Computed values

According to r2SCAN, Pd13Si2 (P-1) has a unit-cell parameter a of 5.004 Å, a length of lattice vector b of 6.448 Å, a c-axis lattice parameter of 7.477 Å, a density of 10.84 g/cm^3, a mean distance to the closest neighbouring atom of 2.453 Å and a minimum distance between any two atoms of 2.334 Å. According to HSE06, a molybdenum-for-bismuth substitution (6-fold site) in triclinic BiNbO4 (1 out of 4) has a calculated widest gap in the density of states around EF of 2.258 eV, a calculated ε(lowest unoccupied) − ε(highest occupied) of 2.258 eV, a total spin magnetic moment of the cell of 3 Bohr magnetons and a largest atomic spin magnetic moment of 1.928 Bohr magnetons. In the lab, BiNbO4 (P-1) shows an optical gap of 3.36 eV (at an unstated temperature, by diffuse reflectance, on a polycrystal). At the optB88-vdW level, a bismuth-for-selenium substitution (next to 3 Pt) in Sn4PtS8Se2 (P3m1) (1 out of 6) (remark: doubtful: it includes the strain energy of another functional's geometry) shows a substitution energy E_sub of 0.70 eV. According to PBEsol, a (10-10)-oriented surface of Nb2C (P-3m1) (slab thickness = 8.1 Å) has a mean distance to the closest neighbouring atom of 2.136 Å, a distance between the top and bottom atomic planes of the slab of 6.673 Å and a minimum distance between any two atoms of 2.087 Å. At the DD-PBE0 level, KRhS2 (C2/m) shows a calculated bandgap energy of 1.93 eV. At the PBEsol level, a zinc-for-germanium substitution (4-fold site) in Ge3N4 (I4_1/amd) (1 out of 12) (remark: doubtful) shows a total spin magnetic moment of the cell of 0.484 Bohr magnetons and a largest atomic spin magnetic moment of 0.051 Bohr magnetons. According to r2SCAN, a (001)-oriented surface of VNiGe (Pnma) (slab thickness = 10.5 Å) has a work function φ of 4.50 eV. According to PBEsol, I substituting for Se in Cd2Hg2S3Se (Pm) (1 in 4) (remark: doubtful) has a substitution energy E_sub of 0.20 eV. According to r2SCAN, Ga5Al7 (C2/m) has a ΔEf of 0.09 eV per atom. At the TM level, SrZrSb2O8 (Cmmm) shows a mean atomic volume of 13.4 A^3/atom. According to MACE-MPA-0 (machine-learned potential), a neutral magnesium monovacancy in Mg2PdZn5 (I4/mmm) (32 atoms per supercell, pure elements as reference) has a formation energy E_f of 0.96 eV. According to MACE-MPA-0 (machine-learned potential), Sc4ZrNi5 (P4/mmm) has a ΔEf of -0.47 eV per atom. At the vdW-DF-C09 level, a selenium-for-antimony substitution (next to 3 Al and 1 Ga) in Ga5Al3Sb8 (Cmm2) (1 out of 16) (remark: doubtful: it includes the strain energy of another functional's geometry) shows a substitution energy E_sub of -0.26 eV. According to HSE06, a (010)-oriented surface of TaNbNi2Al4 (Cm) (slab thickness = 9.4 Å) has a density of states N(E) averaged over approximately EF ± 0.2 eV of 0.495 states/eV per atom. According to r2SCAN, O substituting for N in Ba2IrGaN (P4/mmm) (25% O) (remark: doubtful: the cells may differ in a second way, such as a distortion that only some of them made, so their differences needn't come from the stated change) has a unit-cell parameter a of 5.875 Å, a c-axis lattice parameter of 3.765 Å and a volumetric strain based on volume per atom of 0.597 %. According to r2SCAN+D3(BJ), Sn2PSe2 (C2/m) has a density of states N(E) averaged over approximately EF ± 0.4 eV of 0.221 states/eV per atom. According to r2SCAN, MgYPdAu (F-43m) has a mean atomic volume of 19.7 A^3/atom. At the r2SCAN+D4 level, a neutral Hg vacancy (site 2 of 4) in Hg4ZnSe2Te3 (Cm) (30-atom cell, from the pure elements) shows a formation energy E_f of 1.11 eV. At the HSE06 level, a lithium-for-platinum substitution in Pt2CuAl (P4/mmm) (1 out of 16) shows a substitution energy E_sub of 0.81 eV. At the PBEsol level, a neutral barium monovacancy in BaIr (R-3m) (28-atom simulation cell) shows a DOS spin polarization near EF of 5.71 % and a largest atomic spin magnetic moment of 0.124 Bohr magnetons. According to PBEsol, Zr3Ti2Ir3 (P63/mcm) has a ΔEf of -0.79 eV per atom. According to r2SCAN, a (001)-oriented surface of scheelite DyVO4 (slab thickness = 5.6 Å) (remark: doubtful: the cell isn't fully relaxed) has a surface energy per unit area of 0.60 J m⁻². At the HSE06 level, Co2Si3 (P-3m1) shows a density of states N(E) averaged over approximately EF ± 0.2 eV of 0.216 states/eV per atom. According to r2SCAN, BaSrAg4Sn2S4Se4 (P2) has an average electron effective mass of 0.28 m_e.